Computed values

In experiments on LiMnO2 (Pmmn), the volume is 9.23 Å³/atom (diffraction). According to r2SCANh, monoclinic LiMnO2 (lithium manganese(III) oxide) (space group P21/c) has a volume of 8.8 Å³ per atom.
According to r²SCAN, monoclinic Sr4Sb2O9 (space group P21/c) has a volume of 14.3 Å³ per atom.
At the r²SCAN level, Sr4CoFeN4 (space group P4/mmm) shows a volume of 18.5 Å³ per atom.
At the r2SCAN+rVV10 level, orthorhombic CdNa2GeS4 (space group Pmn21) shows a volume of 24.7 Å³ per atom.